Calculated properties

SrZrNi2Ga2 (space group Imm2, #44), under an applied pressure of 0.5 GPa by PET-OMat-S (machine-learned potential) -> mean atomic volume 19.0 Å^3/atom
Zn3SeTe2 (space group C222_1, #20) by Stillinger-Weber (force field) -> mean atomic volume 26.4 Å^3/atom
orthorhombic lead fluoride, ε_biax = +1.2% in the (001) plane by DFT (PBEsol) -> mean atomic volume 15.9 Å^3/atom; vs lab value: unstrained PbF2 (Pnma): volume 16.01 Å³/atom (diffraction)
fluorite-type platinum dialuminide (space group Fm-3m, #225) by RPBE -> mean atomic volume 18.0 Å^3/atom; vs lab value: volume 17.20 Å³/atom (diffraction)
SnWO5 (space group I4mm, #107), under an applied pressure of 20 GPa by PBE+SOC -> mean atomic volume 15.1 Å^3/atom
Sn2Si (space group P3m1) by DFT-LDA -> mean atomic volume 28.6 Å^3/atom
CsRbSnI6 (space group F-43m, #216), ε_biax = +0.75% in the (111) plane by PET-OMat-S (machine-learned potential) -> mean atomic volume 48.2 Å^3/atom
CsK2 (space group P63/mmc), -2% biaxial strain in the (0001) plane by MACE-MPA-0 (machine-learned potential) -> mean atomic volume 85.0 Å^3/atom